{"formula": "BrEu2P", "sg": "R-3m, no. 166", "experiment": "volume = 30.39 Å³/atom (diffraction)", "xc": "DFT (r2SCAN)", "atomic volume [Å3/atom]": 28.8}
{"formula": "Bi3S2SbSe4", "sg": "Pm, no. 6", "xc": "r2SCAN+D3(BJ)", "ρ_calc [g cm⁻³]": 6.788, "⟨dNN⟩ [Å]": 2.808, "length of lattice vector a [Å]": 7.065, "b [Å]": 4.063, "c [Å]": 9.902, "β angle of the conventional unit cell [°]": 103.8}
{"formula": "fluorite-type BaF2", "case": "(110) surface, film thickness 4.3 Å", "experiment": "bulk BaF2 (fluorite, Fm-3m): smallest direct gap = 11.0 eV (single crystal, Γ15-Γ1 interband transition, above exciton peak, reflection spectra)", "xc": "HISS+SOC", "calculated Eg (direct) [eV]": 8.443}
{"formula": "CuF6Ni", "sg": "R-3, no. 148", "case": "(11-20) surface, film thickness 12.2 Å", "xc": "DFT (r2SCAN)", "remark": "doubtful: the cells may be in different spin or electronic states, so their differences needn't come from the stated change", "surface energy γ [J m⁻²]": 0.82}
{"formula": "Au6CaGe2", "sg": "P4/mmm, no. 123", "case": "Zn_{Au} (12-fold site), on 1 of 24 sublattice sites", "xc": "hybrid DFT (HSE06)", "N(E) within ~0.4 eV of EF [states/eV per atom]": 0.259}
{"formula": "InAlNSb", "sg": "P3m1", "case": "neutral Al-on-In antisite, 36-atom cell, from the pure elements", "xc": "MACE-MPA-0 (machine-learned potential)", "formation enthalpy [eV]": -1.16}
{"formula": "CaCuY2", "sg": "P4/mmm, no. 123", "case": "neutral V_{Cu}, supercell size: 32 atoms, reference: pure elements", "xc": "hybrid DFT (HSE06)", "remark": "doubtful: it includes the strain energy of another functional's geometry", "formation enthalpy [eV]": 1.32}
{"formula": "Mn2S4Sn", "sg": "Cmmm, no. 65", "case": "N_{S} (5-fold site), on 1 of 16 sublattice sites", "xc": "DFT (r2SCAN)", "substitution energy [eV]": 2.79}
{"formula": "ordered In0.2Ga0.8Sb", "sg": "Imm2, no. 44", "xc": "r2SCAN+D4", "median of the energy distribution of optical transitions [eV]": 3.151}
{"formula": "ordered Ge0.75Si0.25", "sg": "Pmc21, no. 26", "case": "(010) surface, d_slab = 20.6 Å, hydrogen termination", "xc": "rMS-RPBEl", "IP [eV]": 4.18}
{"formula": "ordered Mg0.25Cd0.25Hg0.5Te", "sg": "R3m, no. 160", "case": "(11-20) surface, film thickness 9.2 Å", "xc": "HSE12", "calculated Eg (direct) [eV]": 2.046}
{"formula": "Ir2Rh7", "sg": "P-31m, no. 162", "case": "(11-20) surface, film thickness 9.3 Å", "xc": "DFT (r2SCAN)", "N(E) within ~0.2 eV of EF [states/eV per atom]": 1.265}
{"formula": "Al5V4", "sg": "I4/mmm, no. 139", "case": "(001) surface, film thickness 7.1 Å", "xc": "rev-vdW-DF2", "E_vac − EF [eV]": 4.58}
{"formula": "CaGePRh2", "sg": "I4mm, no. 107", "case": "(100) surface, film thickness 4.0 Å", "xc": "rVV10", "calculated band gap Eg [eV]": 0.00}
{"formula": "Na4MoN2O2", "sg": "P-1", "case": "neutral Mo vacancy, 36-atom cell", "xc": "hybrid DFT (HSE06)", "remark": "doubtful: the result may have an error that comes from the set-up or the analysis", "average outward relaxation of the first-neighbor shell around the defect [Å]": -0.396}
{"formula": "IrRhGe4", "sg": "I41/amd", "case": "(110) surface, 4.2 Å film", "xc": "PET-OMAD-S (machine-learned potential)", "surface energy γ [J m⁻²]": 1.06}